Calculations on MoWSe4 (space group No. 187) with r2SCAN+D3(BJ) yield a calculated widest gap near the Fermi level of 1.024 eV and a calculated gap between filled and empty levels of 1.024 eV. As measured, Mo0.5W0.5Se2 (monolayer, P63/mmc) has an optical gap of 1.65 eV (monolayer, 12 K, photoluminescence).
With GGA-PBEsol, we obtain for V_{P}[0] (site 6 of 10) in Ga10AlInP10As2 (space group No. 1) (relative to the pure elements, supercell of 24 atoms) a formation energy of 1.91 eV.